DFT results

crystal & space group & system & functional & result & experiment \\
\hline
Cu$_{2}$CrMnO$_{4}$ & C2/c & - & r²SCAN & total magnetic moment per atom 0.88 μ_B/atom & - \\
thallium metaphosphate (TlPO$_{3}$) & P$\bar{4}$2$_{1}$c & +1% [001] uniaxial strain & PBEsol & electron band mass 0.56 m₀ & - \\
rutile-type tungsten dioxide & - & - & r²SCAN & volume 11.0 Å³ per atom & WO2 (P21/c): volume 11.09 Å³/atom (diffraction) \\
zinc metasilicate (ZnSiO$_{3}$) & C2/m & under an applied pressure of 6 GPa & PBE0@PBE & calculated direct gap E$_{g}$,dir 5.507 eV & - \\
Ba$_{2}$CaMoO$_{6}$ & Fm$\bar{3}$m & - & HSE06@PBE & calculated direct gap E$_{g}$,dir 4.016 eV & - \\
TaO2F & P4/mmm & -3.6% uniaxial strain along [001] & PBE & lowest zone-center optical phonon frequency (negative if imaginary) -121.0 1/cm & - \\
ordered Ge$_{0.375}$Si$_{0.625}$ & Cm & under an applied pressure of 8 GPa & PBE & calculated direct gap E$_{g}$,dir 0.530 eV & - \\
ordered Sn$_{0.4}$Si$_{0.6}$C & R3m & +1% isotropic strain within the (10$\bar{1}$0) plane & MACE-MPA-0 (machine-learned potential) & total energy per atom referenced to zero strain 2.830 meV atom⁻¹; average in-plane stress (tensile positive) 3.489 GPa & - \\
ordered Ge$_{0.5}$Si$_{0.5}$O$_{2}$ & P2$_{1}$ & +1.5% axial strain along [100] at fixed cross-section & HSEsol & calculated direct gap E$_{g}$,dir 6.433 eV & - \\
Sr2InVS6 & Pmm2 & - & PET-OMat-S (machine-learned potential) & volume 25.2 Å³ per atom & - \\
LaAl$_{2}$Ge$_{2}$ & P$\bar{3}$m1 & +0.75% isotropic strain within the (0001) plane & PBE & density of states N(E) averaged over approximately E$_{F}$ ± 0.2 eV 0.361 states/eV per atom; total energy per atom referenced to zero strain 0.833 meV atom⁻¹; average in-plane stress (tensile positive) 0.749 GPa & - \\
rock-salt AgCl & Fm-3m & at 2 GPa & r2SCAN+D3(BJ) & hole effective mass m$_{h}$* harmonically averaged over directions 0.660 m₀ & - \\